Computed values

We ran r²SCANh on MgMnTe2 (P-4m2, tetragonal) and found that its atomic volume is 32.8 Å^3/atom.

When AlSbSe3 (Cmc21, orthorhombic) is calculated with HSE06+D3, the calculated bandgap is 1.92 eV.

When MgAl6O10 (Cm, monoclinic) is calculated with hybrid DFT (HSE06), the calculated bandgap is 5.53 eV.

When Sc2IrCd (P4/mmm, tetragonal) is calculated with DFT (r2SCAN), the magnetic moment is 0.00 μB/atom.

We ran hybrid DFT (HSE06) on wolframite-type MgWO4 (P2/c) and found that its calculated minimum vertical gap between the valence and conduction bands is 5.04 eV, its crystal density is 6.89 g/cm³ and its energy above the lowest-energy combination of other phases is -83 meV/atom. Measurements on it find a band gap of 4.06 eV (wolframite, monoclinic) and a density of 6.89 g/cm³.

When Hf5N2 (R-3m) is calculated with DFT (r2SCAN), the transport spin polarization (negative if minority spins dominate) is 0.00 %, the ω_p,min over all directions is 3.35 eV, the ω_p (maximum over directions) is 3.52 eV, the ρλ product is 13.2 10⁻¹⁶ Ω m², the best-axis ρλ product is 12.9 10⁻¹⁶ Ω m² and the (ρλ)_max (worst axis) is 14.0 10⁻¹⁶ Ω m².

When Y3Se2S2 (C2/m, monoclinic) is calculated with DFT (r2SCAN), the electron-phonon resistivity at 300 K along the direction of highest conductivity is 27.20 uOhm cm.

We ran r²SCAN+rVV10 on CdC6O2N10H8 (Fdd2) and found that its E_f is -0.16 eV atom⁻¹.

When HgGa2O4 (Fd-3m, cubic) is calculated with hybrid DFT (HSE06), the calculated minimum vertical gap between the valence and conduction bands is 2.20 eV.

We ran r²SCAN+DMFT at 600 K with a fixed double counting, paramagnetic, from the conductivity under 0.5 eV on Fe5Co4Ge (R-3m, rhombohedral) (double counting: fixed, bands: r2scan, kelvin: 600, wavelength: 5000) and found that its plasma energy ħω_p from σ_1(ω) below 0.5 eV in dynamical mean-field theory is 4.35 eV.

We ran DFT (r2SCAN) on the (101) surface of BaLa2PdO5 (P4/mbm) and found that its E_surf is 1.14 J m⁻².

We ran Meep, on r²SCAN on Nd6TbTe8 (Fm-3m) and found that its WGP ER (λ = 365 nm) is 12.8 dB and its wire-grid polarizer transmittance at 365 nm is 74 %.

We ran hybrid DFT (HSE06) on CaVO2 (R-3m, rhombohedral) and found that its calculated minimum vertical gap between the valence and conduction bands is 3.33 eV.

We ran Boltzmann equation in r²SCAN on zinc-blende GeSi (F-43m) (temperature: 100) and found that its isotropic average of the lattice thermal conductivity tensor at 100 K (Boltzmann transport, r2SCAN meta-GGA) is 478.79 W/m·K, its κ_lat along the lowest-conductivity axis (T = 100 K, BTE, r²SCAN) is 478.79 W/m·K, its lattice thermal conductivity anisotropy ratio κ_max/κ_min at 100 K (BTE, r2SCAN) is 1.00 and its average frequency-normalised phonon linewidth at 100 K (Boltzmann transport, r2SCAN) is 0.03 %.

When PtSbTe (P213, cubic) is calculated with optB86b-vdW, the crystal density is 10.24 g/cm³, the energy above the lowest-energy combination of other phases is 33 meV/atom and the D(E_F) is 0.46 per eV per atom.

When alpha-La3Al11 is calculated with r²SCAN, quasi-harmonic to first order, the average linear CTE at 300 K (r2SCAN) is 13.8 ppm/°C, the average linear thermal expansion coefficient from 300 to 1000 K calculated with r2SCAN is 14.7 ppm/°C, the r2SCAN Grüneisen parameter γ at 300 K is 1.63 and the (∂P/∂T)_V at 300 K (r2SCAN) is 2.96 MPa/K.

When Cd2SeS (P3m1, trigonal) is calculated with HSEsol, the E_f is -0.74 eV atom⁻¹.

We ran hybrid DFT (HSE06) on HfSnTe3 (Pnma) and found that its calculated minimum vertical gap between the valence and conduction bands is 0.74 eV.

When ZrSi2 (Fddd, orthorhombic) is calculated with DFT (r2SCAN), the E_f is -0.53 eV atom⁻¹. In the lab, ZrSi2 (Cmcm) shows a formation enthalpy of -162 kJ/mol.

When wolframite-type ScTaO4 (P2/c) is calculated with r²SCAN, of the electrons alone, at long wavelengths, the optical anisotropy Δn is 0.098 and the refractive index is 2.160.

We ran r²SCAN+rVV10 on Ba2HgI6 (P21/c, monoclinic) and found that its atomic volume is 40.9 Å^3/atom.

We ran r²SCAN+rVV10 on ScPtGe (100) (Pnma, orthorhombic) and found that its E_surf is 1.77 J m⁻².

We ran a photodiode's simulation (drift-diffusion from r²SCAN and HSE06, with an input set by hand) on MgHfO3 (R-3) (wavelength: 213, thickness: 1200, diameter: 40, bias: 3, gap: HSE06, bands: semilocal, hole mobility: 2) (remark: with an input set by hand; for evenly absorbed light, since the calculation absorbs none) and found that its photodetector bandwidth is 0.83 GHz and its photodiode saturation current density is 531.4 A/cm².

We ran Boltzmann equation in r²SCAN, with Zr's mass set to 178.5 on MgZr4O9 (C2/m, monoclinic) (temperature: 300, mass of: Zr, mass: 178.5) and found that its κ_l,avg (300 K, BTE, r2SCAN, mass of one element modified) is 6.34 W/m·K, its isotopically pure average lattice thermal conductivity at 300 K (r2SCAN, BTE, one element's mass changed) is 6.44 W/m·K, its mean relative phonon linewidth at 300 K (BTE, r2SCAN, one element's mass changed) is 2.54 %, its off-diagonal share of the phonon thermal conductivity at 300 K from r2SCAN Boltzmann transport with one atomic species assigned a different mass is 12.87 %, its r2SCAN BTE 4ph share of heat-carrying phonon scattering at T = 300 K with mass substitution on one element is 4.3 % and its phonon MFP at 50% κ_L accumulation at 300 K from the r2SCAN BTE with the atomic mass of one element modified is 28.1 nm.

When CaWO4 (I41/a, tetragonal) (temperature: 300) is calculated with Boltzmann equation in PET-MAD, on a structure that the potential relaxed and DFT didn't, the ratio of coherences' conductivity κ_C to total lattice thermal conductivity at 300 K (Boltzmann equation, machine-learned force field) is 13.75 %, the fraction of the scattering of heat-carrying phonons arising from four-phonon (4ph) processes at 300 K in a Boltzmann transport calculation with a machine learning interatomic potential (MLIP) is 5.4 %, the MFP below which phonons contribute 50% of κ_lat at 300 K (ML potential, BTE) is 8.9 nm, the κ_lat (a axis, 300 K, MLIP-BTE) is 2.88 W/m·K, the lattice thermal conductivity κ_b at 300 K from BTE calculations with an ML potential is 2.88 W/m·K and the c-axis lattice thermal conductivity at 300 K from the Boltzmann transport equation with a machine-learned potential is 2.46 W/m·K. As measured, it has a thermal conductivity of 4.6 W/(m K) (single crystal).

When Co2CuGe2 (Pnma) is calculated with DFT (r2SCAN), the atomic volume is 12.8 Å^3/atom.

We ran r²SCAN+U on SrV4O9 (P4/n, tetragonal) (remark: without scattering by spins) and found that its BTE-calculated LTC along the a axis at 600 K using r2SCAN+U is 4.51 W/m·K, its b-axis κ_L at 600 K from the phonon BTE with r2SCAN+U is 4.51 W/m·K, its lattice thermal conductivity along the c axis at 600 K (BTE, r2SCAN+U) is 1.86 W/m·K, its lattice thermal conductivity along the most conductive direction at 600 K (BTE, r2SCAN+U) is 4.51 W/m·K and its average lattice thermal conductivity of the isotopically pure crystal at 600 K (BTE, r2SCAN+U) is 3.64 W/m·K.

When beta-ZnMoO4 is calculated with hybrid DFT (HSE06), the calculated bandgap is 3.54 eV. Experiment gives it a band gap of 3.22 eV (wolframite).

When Ba5Nb2O9(O2) (C2/c, monoclinic) is calculated with r²SCAN+rVV10, the E_f is -3.04 eV atom⁻¹.

When BaZr4(AsO4)6 (R-3) is calculated with DFT (r2SCAN), the modulus of rigidity is 36 GPa and the Young's modulus is 87 GPa.

We ran hybrid DFT (HSE06) on In3AsS2 (Pmn21, orthorhombic) and found that its calculated bandgap is 1.46 eV.

We ran DFT (r2SCAN) on clinosafflorite (CoAs2) and found that its atomic volume is 15.3 Å^3/atom. In the lab, it shows a volume of 15.42 Å³/atom (diffraction).